DFT results

r²SCAN+rVV10 run on Al2 S4 Te1 [P-1, No. 2] finished: volume = 23.8 Å3/atom
DFT-HSE06 run on MnAl(AsO4)2 [C2] finished: volume = 15.6 Å3/atom
r²SCAN+rVV10 run on Bi3 Pd5 Sc2 [Cm, No. 8] finished: volume = 20.3 Å3/atom
r²SCAN+rVV10 run on F8 Se1 Si1 [P-1, No. 2] finished: volume = 14.8 Å3/atom
r²SCAN+rVV10 run on gamma-indium sesquiselenide finished: volume = 28.9 Å3/atom; vs lab value: volume 28.22 Å³/atom (diffraction)
DFT-r2SCAN run on Cu5 S1 Si2 [Cmcm, No. 63] finished: volume = 13.7 Å3/atom
r²SCAN+rVV10 run on Ti3S4F [P21/c] finished: volume = 18.1 Å3/atom
DFT-r2SCAN run on hafnium(IV) oxide (HfO2) [P321, No. 150] finished: volume = 12.3 Å3/atom; vs lab value: HfO2 (P21/c): volume 11.53 Å³/atom (diffraction)
r²SCAN+rVV10 run on LaRuF7 [P21/c] finished: volume = 13.8 Å3/atom
r²SCAN+rVV10 run on Cr1 Cu1 Se4 V1 [Imma, No. 74] finished: volume = 19.7 Å3/atom
r²SCAN+U run on K1 La1 O9 Re1 Sr1 Ti2 [P3c1, No. 158] finished: volume = 12.1 Å3/atom
DFT-r2SCAN run on As1 Au1 Mg1 [Pnma, No. 62] finished: volume = 19.2 Å3/atom
DFT-r2SCAN run on Y2Ge3N4 [Pma2] finished: volume = 14.9 Å3/atom
DFT-r2SCAN run on Mo2 N5 Y1 [Cmce, No. 64] finished: volume = 10.8 Å3/atom
DFT-r2SCAN run on Mn1 O8 Tc3 [Cm, No. 8], nonmagnetic calculation finished: volume = 10.1 Å3/atom
DFT-HSE06 run on O3 W1 Zn1 [Fddd, No. 70] finished: volume = 11.7 Å3/atom
DFT-r2SCAN run on Li19Sc4RhGa8 [F-43m] finished: volume = 16.1 Å3/atom
r²SCAN+rVV10 run on I1 S1 V1 [P21/m, No. 11] finished: volume = 25.6 Å3/atom
r²SCAN+rVV10 run on LiMnAs [P4/nmm] finished: volume = 15.7 Å3/atom
DFT-r2SCAN run on B2 Be3 O11 Sc2 Sr2 [I-4m2, No. 119] finished: volume = 10.3 Å3/atom
DFT-r2SCAN run on TiMo3N4 [P-3m1] finished: volume = 9.9 Å3/atom
r²SCAN+rVV10 run on As1 Sb1 Se4 [P21/c, No. 14] finished: volume = 26.5 Å3/atom
r²SCAN+rVV10 run on Bi1 Nb1 Sb2 Te6 [P1, No. 1] finished: volume = 32.3 Å3/atom
DFT-r2SCAN run on Ba1 Ni1 Te2 [Cmcm, No. 63] finished: volume = 32.8 Å3/atom
r²SCAN+rVV10 run on As2TeS2 [P21/c] finished: volume = 26.6 Å3/atom
r²SCAN+U run on TiGeO2 [P-1] finished: volume = 14.3 Å3/atom
DFT-r2SCAN run on Au1 O6 Ru2 Y1 [P1, No. 1] finished: volume = 13.0 Å3/atom
DFT-r2SCAN run on As4 Ba1 Pd1 Ti2 [Cmcm, No. 63] finished: volume = 21.5 Å3/atom
DFT-r2SCAN run on C1 Fe2 Ho2 Sn2 [C2/m, No. 12], nonmagnetic calculation finished: volume = 18.3 Å3/atom
DFT-r2SCAN run on O6 Re2 Tc1 [P-31m, No. 162] finished: volume = 10.6 Å3/atom
r²SCAN+rVV10 run on As4 Ge3 Mg1 Ni1 [P3m1, No. 156], nonmagnetic calculation finished: volume = 20.8 Å3/atom
DFT-r2SCAN run on Sr2O(O3) [P42] finished: volume = 21.4 Å3/atom; vs lab value: Sr2O(O3) (I4/mmm): volume 13.76 Å³/atom (diffraction)